Calculated properties

r2SCAN meta-GGA run on Cd5Ag5Sr2 (Pmmm), (013) facet finished: surface energy = 0.8 J m-2
Boltzmann equation in r²SCAN run on rutile TiO2 (P42/mnm), temperature: 300 finished: average phonon linewidth-to-frequency ratio at 300 K from the Boltzmann transport equation with r2SCAN = 20.30 %
HSE06 hybrid DFT run on Tl2S3 (Cmc2_1) finished: theoretical E_g (direct) = 1.39 eV
the Boltzmann equation for a metal (r²SCAN, scaled by Ziman's formula, with PBEsol's spin-orbit correction) run on W3Mo (Fm-3m) finished: r2SCAN Ziman electron-phonon resistivity at 77 K, SOC-corrected where applicable = 0.81 μΩ-cm
HSE06 hybrid DFT run on CsAs5S8 (Cm) finished: valence-band N_v*K* at the HSE06 level = 2.6, smallest principal hole effective mass (HSE06) = 0.42 m0, m_h* in the heaviest direction (HSE06) = 4.43 m0, minimum vertical separation between the two highest valence bands near the VBM (HSE06) = 0.18 eV, assured HSE06 complexity factor for holes = 2.6, assured valence-band density of states effective mass at the HSE06 level = 1.94 m0
derived from AMSET without the carriers' screening of phonons (r²SCAN's bands fitted to HSE06's, with spin-orbit coupling), and from the phonons' Boltzmann equation (r²SCAN) run on MgAg2SiSe3S (Cm) finished: n-type zT_max at 600 K with κ_lat extrapolated from 300 K = 0.476
r²SCAN+U, with HSE06's ε∞ run on WMn3O6 (R-3) finished: highest Γ-point phonon frequency including LO–TO splitting = 806 1/cm, maximum refractive index n over all polarization directions = 2.19
r2SCAN meta-GGA run on BaTe4O9 (C2/c) finished: average volume per atom = 17 Å³ per atom; vs lab value: volume = 16.88 Å³/atom (293 K, diffraction)
phonons alone in r²SCAN, at 300 K run on Nb3AlC2 (P63/mmc) finished: electron mean free path λ (300 K) = 6.6 nm, intrinsic (phonon-limited) resistivity ρ at 300 K = 58.53 μΩ-cm
r2SCAN meta-GGA run on D03 CoFe3 (Fm-3m) finished: density ρ = 8.22 g/cc, energy relative to competing phases = 17 meV/atom, cohesion energy = 4.79 eV atom⁻¹, density of states at the Fermi level = 0.32 per eV per atom
r2SCAN meta-GGA run on Sn5Se7 (C2/m), (100) facet finished: surface energy = 0.1 J m-2
r²SCAN+rVV10 run on Pd4Pt5 (I4/mmm) finished: E_f = 0.0 eV atom⁻¹
r2SCAN meta-GGA run on InIr2Y2 (P4/mbm) finished: E_f = -0.8 eV atom⁻¹
r²SCAN+U run on AlCo2Na3O6 (C2/m) finished: shear modulus of elasticity = 109 GPa, Young's modulus = 264 GPa
r2SCAN meta-GGA run on quartz-type BPO4 (P3121) finished: r2SCAN-BTE phonon thermal conductivity at 300 K, maximised over all directions = 21.67 W/mK
r2SCAN meta-GGA run on MoW2Ti3B4 (Amm2) finished: B_0 = 267 GPa